First-principles data

Mn2CaP2 [P-3m1, trigonal]
functional: r²SCAN
maximum on-site magnetic moment: 3.84 Bohr magnetons
saturation magnetization: 0.00 T
energy of the lowest non-ferromagnetic order relative to the ferromagnetic state: -405 meV per magnetic atom
lab value: ordered moment 4.2 μB (single crystal, for Mn, 6 K, single-crystal neutron diffraction)

CsCl-type LiAu [Pm-3m]
functional: r²SCAN
net magnetization: 0.00 μ_B/atom

La2CF [P-3m1, trigonal]
functional: PBEsol
minimum eigenvalue of the electron-phonon resistivity tensor ρ_e-ph at 300 K: 105.36 μΩ-cm
resistivity anisotropy ρ_max/ρ_min: 5.09
Ziman resistivity ρ_e-ph at T = 77 K: 20.09 μΩ-cm
relative temperature coefficient of the electron-phonon resistivity, d(ln ρ)/dT, at 300 K: 0.382 % per K
Drude transport lifetime τ_tr at T = 300 K: 7.8 fs
PBEsol plasma energy: 2.08 eV

Pd2YKP2 [P6_3/mmc, hexagonal]
functional: anisotropic Eliashberg theory in PBEsol
T_c (aniso. Eliashberg): 4.2 K

AuBaLi5 [P4/mmm, tetragonal]
functional: r2SCAN+rVV10
atomic volume: 23.5 Å3/atom

TiW2C3 [R3m]
functional: r²SCAN
atomic volume: 10.3 Å3/atom

SrSeO3 [P2_1/m, monoclinic]
functional: the Bethe-Salpeter equation (on r2SCAN's bands)
lowest singlet exciton binding energy from the Bethe–Salpeter equation: 1.010 eV
energy of the first bright exciton relative to the lowest singlet exciton: 0.000 meV
total oscillator strength f_tot of the first bright exciton: 0.84 per nm³
lowest bright exciton oscillator strength for optimally polarised light: 2.5 per nm³
singlet–triplet exchange splitting of the lowest exciton: 774.4 meV

Bi3Ba2K3 [I-42m, tetragonal]
functional: r2SCAN+rVV10
ρ: 4.96 g/cc
energy relative to competing phases: 43 meV per atom
cohesive energy (E_coh): 2.64 eV per atom

LiAlS4 [P21/c]
functional: r²SCAN
atomic volume: 17.6 Å3/atom

CaIn3 [Pm-3m]
functional: r²SCAN
spectral bandwidth of optical hyperbolicity: 0.00 eV
C*_ab: 1
perceptual lightness L*: 94
colour coordinate a*: 0.00
CIE 1976 colour parameter b*: 1
minimum plasma frequency over polarization directions: 7.35 eV

NaMgSb [Pnma]
functional: HSE06
ΔE_f: -0.61 eV per atom

Pd2Sr2GeP [P-6m2, hexagonal]
functional: r2SCAN+rVV10
minimum plasma frequency over polarization directions: 0.56 eV
total solar absorptance of a smooth, flat surface: 42 %
−ε′/ε″ (633 nm): 0.40
optical reflectivity at a wavelength of 633 nm: 57 %

HgMo3Te2Se4 [P-6m2]
functional: r2SCAN+rVV10
minimum optical phonon frequency at q = 0: 14 cm-1
highest Γ-point phonon frequency including LO–TO splitting: 347 cm-1

Ca2BrF2 [P4mm, tetragonal]
functional: r2SCAN, for the best-conducting or the mean polarisation
ħω_p of the lowest plasmon (most conductive polarisation or polarisation average): 1.56 eV

Tc3Re [P6_3/mmc, hexagonal]
functional: PBEsol with the coupling to phonons
electronic heat capacity coefficient γ_el: 15.31 mJ/(mol K²)

ordered Sn0.5Ge0.5Te [R3m, rhombohedral]
functional: r2SCAN+rVV10
ρ: 6.27 g/cc
energy relative to competing phases: 28 meV per atom
cohesive energy (E_coh): 3.28 eV per atom